Experimentally, ZnTe (F-43m) at ambient pressure has a volume of 28.22 Å³/atom (diffraction). When ZnTe (space group P63mc) (at 1 GPa) is calculated with HSE06, the atomic volume is 28 Å^3/atom. We ran GGA-PBEsol on tetragonal Mo3Cu2Al (space group P4/mmm) and found that its atomic volume is 14 Å^3/atom. When monoclinic Ba6Te2S3Se (space group C2) is calculated with GGA-PBEsol, the atomic volume is 36 Å^3/atom. When tetragonal RhCu (space group P4/nmm) is calculated with optB86b-vdW, the atomic volume is 13 Å^3/atom.